Compound & Symmetry & Case & Theory & Result & experiment \\
\hline
ScRhIn5 & P4/mmm, tetragonal & - & r²SCAN+D3(BJ)-ATM & mean density of states in a window of roughly ±0.2 eV centred on EF 0.291 states/eV per atom & - \\
Y4RuCo & I422, tetragonal & on the lattice of Sc4RuCo & LDA & mean density of states in a window of roughly ±0.2 eV centred on EF 1.108 states/eV per atom & - \\
Sn2AsTe & R-3m, rhombohedral & - & HSE06 & mean density of states in a window of roughly ±0.2 eV centred on EF 0.481 states/eV per atom & - \\
CrNi2 & Cmcm, orthorhombic & on the lattice of WNi2 & r²SCAN & mean density of states in a window of roughly ±0.2 eV centred on EF 0.905 states/eV per atom & - \\
Sr4PtAu & P4/mmm, tetragonal & - & rev-vdW-DF2 & mean density of states in a window of roughly ±0.2 eV centred on EF 0.612 states/eV per atom & - \\
Ba2NiAgAs2 & P-6m2, hexagonal & - & r²SCAN+rVV10 & mean density of states in a window of roughly ±0.2 eV centred on EF 0.616 states/eV per atom & - \\
Ni3Zn2Al & Cmmm, orthorhombic & - & LDA & mean density of states in a window of roughly ±0.2 eV centred on EF 0.487 states/eV per atom & - \\
CoNiCuGa2 & P3m1, trigonal & - & AM05 & mean density of states in a window of roughly ±0.2 eV centred on EF 0.613 states/eV per atom & - \\
MgNb2Si2 & P4/mbm, tetragonal & on the lattice of MgMo2Si2 & SOGGA & mean density of states in a window of roughly ±0.2 eV centred on EF 0.688 states/eV per atom & - \\
A15 trivanadium silicide & Pm-3n, cubic & -0.8% uniaxial strain along [111] & PBEsol & mean density of states in a window of roughly ±0.2 eV centred on EF 1.531 states/eV per atom; E(ε) − E(0) 0.268 meV per atom; uniaxial stress (+ tensile, − compressive) -1.272 GPa & - \\
HfNbSiN & R3m, rhombohedral & - & HSE06 & mean density of states in a window of roughly ±0.2 eV centred on EF 0.198 states/eV per atom; average electron speed at the Fermi level 4.602 10⁵ m/s & - \\
BaHfBi2 & R-3m, rhombohedral & - & LDA (VWN) & mean density of states in a window of roughly ±0.2 eV centred on EF 0.255 states/eV per atom; average electron speed at the Fermi level 5.464 10⁵ m/s & - \\
Sc2HfCu & P4/mmm, tetragonal & - & HSE06 & mean density of states in a window of roughly ±0.2 eV centred on EF 0.897 states/eV per atom; average electron speed at the Fermi level 3.006 10⁵ m/s; arithmetic mean of the Voigt and Reuss shear moduli 41.06 GPa; VRH Young's modulus 105.5 GPa; elastic tensor component C11 145.8 GPa; elastic tensor component C12 39.34 GPa & - \\
TiTaPtAl5 & Pmm2, orthorhombic & - & HSE06 & mean density of states in a window of roughly ±0.2 eV centred on EF 0.362 states/eV per atom & - \\
Ta2Co & I4/mcm, tetragonal & -1% biaxial strain in the (001) plane & r²SCAN & mean density of states in a window of roughly ±0.2 eV centred on EF 0.829 states/eV per atom; E(ε) − E(0) 4.587 meV per atom; half-trace of the in-plane stress tensor (compression negative) -4.738 GPa & - \\
MgYCo4 & F-43m & - & HSE06 & mean density of states in a window of roughly ±0.2 eV centred on EF 0.387 states/eV per atom; near-EF spin polarization 13.85 %; largest atomic spin magnetic moment 1.913 μ_B & ordered moment 1 μB (for Co, spontaneous magnetization per Co atom) \\